SnGe4C [Cm], -1% uniaxial strain along [001]; PET-OMAD-S (machine-learned potential); cell volume per atom 20.0 Å³ per atom
Zn3SSe2 [P3m1, no. 156]; PBEsol; cell volume per atom 21.3 Å³ per atom
Zn3P2O8 [P-1], -0.75% uniaxial strain along [010]; MACE-MPA-0 (machine-learned potential); cell volume per atom 11.8 Å³ per atom [measured: unstrained Zn3P2O8 (C2/c): volume = 12.80 Å³/atom (diffraction)]
CdGa2Te4 [P-42m]; PET-MAD-S 1.6 (machine-learned potential); cell volume per atom 32.7 Å³ per atom [measured: CdGa2Te4 (I-4): volume = 31.32 Å³/atom (diffraction)]
C6Cl4O6Ru2 [C2/m, no. 12], at 2 GPa; LDA; cell volume per atom 14.7 Å³ per atom
MnAgCuAl [F-43m, no. 216], under biaxial strain of -2% in the (001) plane; PBEsol; cell volume per atom 14.1 Å³ per atom
Ta4MnRu [Pmmn]; PBEsol; cell volume per atom 15.7 Å³ per atom
Al3AsSb2 [Cm, no. 8]; r2SCAN; cell volume per atom 22.1 Å³ per atom